Computed values

As measured, CsTbCdSe3 (Cmcm) has a band gap of 2.6 eV (single crystal, (001) face). When CsTbCdSe3 in Cmcm (on the r2SCAN+rVV10 structure) is calculated with r²SCANh (remark: 4f levels left out), the computed direct gap Eg^dir is 3.24 eV. We ran r²SCANh on inverse spinel magnesium indium sulfide in Imma and found that its computed direct gap Eg^dir is 2.13 eV. When RbTi2(PO4)3 in R-3c is calculated with rev-vdW-DF2, the computed direct gap Eg^dir is 2.81 eV. We ran G0W0 from PBE on Na2CdGe2Se6 in Cc (on the r2SCAN+rVV10 structure) and found that its computed direct gap Eg^dir is 2.70 eV. When Pb2MnO4 in P-421c is calculated with r²SCAN, the computed direct gap Eg^dir is 1.87 eV. We ran G0W0 from PBE on niobium pentabromide in P-1 (on the r2SCAN+rVV10 structure) and found that its computed direct gap Eg^dir is 3.06 eV. When Tl2Te in C2/c is calculated with BLYP (remark: it relaxed far from the starting structure), the computed direct gap Eg^dir is 1.04 eV. In the lab, Tb4GaSbS9 (Aea2) shows a band gap of 2.44 eV (orthorhombic). When Tb4GaSbS9 in Aea2 (on the r2SCAN structure) is calculated with HSE (remark: 4f levels left out), the computed direct gap Eg^dir is 3.16 eV. In experiments on PbBiO2Cl (Cmcm), the optical gap is 2.45 eV (at an unstated temperature, by diffuse reflectance, on a powder). When perite PbBiO2Cl is calculated with B3LYP, the computed direct gap Eg^dir is 3.73 eV. Measurements on Tl4CdI6 (P4/mnc) find a band gap of 2.8 eV. We ran HSE06+D3 on Tl4CdI6 in P4/mnc and found that its computed direct gap Eg^dir is 2.52 eV. In the lab, CsErZnTe3 (Cmcm) shows a band gap of 2.12 eV (orthorhombic, approximate). We ran RPBE on CsErZnTe3 in Cmcm (remark: 4f levels left out) and found that its computed direct gap Eg^dir is 1.54 eV. Measurements on Cs2HgSn3S8 (P212121) find a band gap of 2.72 eV (orthorhombic). When Cs2HgSn3S8 in P212121 is calculated with HSEsol, the computed direct gap Eg^dir is 2.76 eV. We ran HSE on K3Nb2AsSe11 in Cc and found that its computed direct gap Eg^dir is 2.07 eV. Experimentally, Sb2Te2Se (R-3m) has a band gap of 0.34 eV (296 K, optical transmission). We ran HSEsol on tetradymite-type Sb2Te2Se in R-3m and found that its computed direct gap Eg^dir is 0.21 eV. We ran HSE06, corrected for spin-orbit coupling on Ag2VI3O11 in Pbca and found that its computed direct gap Eg^dir is 2.69 eV. When RbTiO(PO4) (Pna21) is measured, the optical gap is 3.22 eV (along c, polarized transmission). We ran PBE0 on rubidium titanyl phosphate in Pna21 and found that its computed direct gap Eg^dir is 5.69 eV.